## Ga6AlP3As4 [Imm2, No. 44], neutral Al-on-P antisite (site 3 of 3), 28 atoms per supercell
r²SCANh results
remark: doubtful: the moment doesn't fit the electron count, so bands are partly filled on this k-mesh
theoretical largest Eg near the Fermi energy: 0.932 eV
theoretical energy of the lowest unoccupied state relative to the highest occupied state: 0.000 eV
net magnetic moment of the simulation cell (spin only): 0.998 Bohr magnetons
largest single-site spin moment (m_max): 0.134 Bohr magnetons

## pyrite-type magnesium peroxide
DD-r²SCANH results
theoretical largest Eg near the Fermi energy: 8.729 eV
theoretical energy of the lowest unoccupied state relative to the highest occupied state: 8.729 eV
observed: MgO2 (Pa-3): optical gap = 4.41 eV (nanostructure, UV-Vis absorption)

## LaCuSe2 [P2_1/c, No. 14]
HSE06 hybrid DFT results
theoretical largest Eg near the Fermi energy: 1.800 eV
theoretical energy of the lowest unoccupied state relative to the highest occupied state: 1.800 eV

## MgPbF6 [R-3, No. 148], Sn substituting for Pb, 1 in every 4 substituted
DD-RSH-CAM results
theoretical largest Eg near the Fermi energy: 9.530 eV
theoretical energy of the lowest unoccupied state relative to the highest occupied state: 9.530 eV

## Ga8Te3Se4S [P1, No. 1], P substituting for Se (site 3 of 4), 1 in every 8 substituted
HSE06+D3(BJ) results
theoretical largest Eg near the Fermi energy: 0.874 eV
theoretical energy of the lowest unoccupied state relative to the highest occupied state: 0.000 eV

## rhombohedral lanthanum aluminate, Sn substituting for Al, 1 in every 8 substituted
TASK results
theoretical largest Eg near the Fermi energy: 5.257 eV
theoretical energy of the lowest unoccupied state relative to the highest occupied state: 0.000 eV
observed: undoped LaAlO3 (R-3c): band gap = 5.6 eV (single crystal, optical measurement)

## ZnGaAlSe3Te [P1], As substituting for Te, 1 in 5
DFT-LDA results
remark: doubtful
theoretical largest Eg near the Fermi energy: 0.933 eV

## reidite (zirconium silicate)
DFT-LDA results
theoretical largest Eg near the Fermi energy: 4.132 eV
theoretical energy of the lowest unoccupied state relative to the highest occupied state: 4.132 eV
observed: ZrSiO4 (phase not stated): band gap = 6.5 eV

## Sc3Al3WO12 [R3, No. 146], neutral Al vacancy defect, 38 atoms per supercell
PBE0 results
theoretical largest Eg near the Fermi energy: 3.756 eV
theoretical energy of the lowest unoccupied state relative to the highest occupied state: 3.756 eV
net magnetic moment of the simulation cell (spin only): 1 Bohr magnetons
largest single-site spin moment (m_max): 0.697 Bohr magnetons

## MgGa5AlN2P5 [P1, No. 1], middle pair
HSE06 hybrid DFT results
remark: doubtful
theoretical largest Eg near the Fermi energy: 1.145 eV

## YInAlN3 [P2_1, No. 4], neutral Al-on-Y antisite, 36 atoms per supercell
DSH results
theoretical largest Eg near the Fermi energy: 3.353 eV
theoretical energy of the lowest unoccupied state relative to the highest occupied state: 3.353 eV

## Mg2Cd2S3Se [Cm, No. 8]
AM05 results
theoretical largest Eg near the Fermi energy: 1.800 eV
theoretical energy of the lowest unoccupied state relative to the highest occupied state: 1.800 eV

## In3GaAl2Sb6 [P2, No. 3]
r²SCAN+D3(BJ)-ATM results
theoretical largest Eg near the Fermi energy: 0.689 eV
theoretical energy of the lowest unoccupied state relative to the highest occupied state: 0.689 eV

## tin(II) bromide [Pnma, No. 62], neutral Br vacancy defect (2-fold site), 24 atoms per supercell
DD-RSH-CAM results
theoretical largest Eg near the Fermi energy: 1.617 eV
theoretical energy of the lowest unoccupied state relative to the highest occupied state: 1.278 eV
net magnetic moment of the simulation cell (spin only): 1 Bohr magnetons
largest single-site spin moment (m_max): 0.189 Bohr magnetons
observed: undoped SnBr2 (Pnma): band gap = 3.4 eV (powder, 300 K, diffuse reflectance)

## SnGe3Si6 [I-4m2, No. 119], neutral interstitial Ge, 30 atoms per supercell
vdW-DF2 results
theoretical largest Eg near the Fermi energy: 0.258 eV
theoretical energy of the lowest unoccupied state relative to the highest occupied state: 0.000 eV

## MgB2C2 [Pnnm, No. 58]
DFT-LDA results
theoretical largest Eg near the Fermi energy: 1.256 eV
theoretical energy of the lowest unoccupied state relative to the highest occupied state: 1.256 eV